Calculated properties

Task: estimate the LDA result for In1 P1 (at 2 gigapascals).
Answer: bulk elastic modulus 80 GPa
In the lab, In1 P1 (F-43m) at ambient pressure shows a bulk modulus of 71 GPa (from measured elastic constants).

Task: estimate the PBEsol result for fluorite-type PtGa2 (under +3.38% shear between [110] and [001]).
Answer: lowest q = 0 optical phonon frequency ν_opt (minus sign if imaginary) 164.3 cm^-1, e-ph coupling constant 0.669 and electron mean free path at 300 K 7.651 nm

Q: What does SCAN give for ordered ZnS0.5Te0.5 (P3m1) (+3% (0001) biaxial strain)?
A: The atomic volume is 24.8 Å3/atom.

Task: estimate the GFN1-xTB (tight binding) result for rock-salt AgCl (at 6 gigapascals).
Answer: conduction-band effective mass 0.64 m_e
Measurements on AgCl (Fm-3m) at ambient pressure find an electron mass of 0.431 m_e (polaron mass, low temperature, cyclotron resonance).

Q: What does PBEsol give for TiNbN2 (P-3m1)?
A: The atomic volume is 9.9 Å3/atom.

Task: estimate the LAK result for MgZn (Pmma) (remark: doubtful: it includes the strain energy of another functional's geometry).
Answer: alloy formation energy referenced to the P63/mmc phases of zinc and magnesium -72.56 meV atom⁻¹

Q: What does revPBE give for hexagonal ReB2 (P63/mmc)?
A: The electronic density of states near the Fermi level (within about 0.2 eV) is 0.210 states/eV per atom.

Q: What does PBEsol give for ZrAgCuAl (P4mm) (remark: without LO-TO splitting)?
A: The maximum zone-center phonon frequency (no LO-TO splitting) is 289 cm^-1.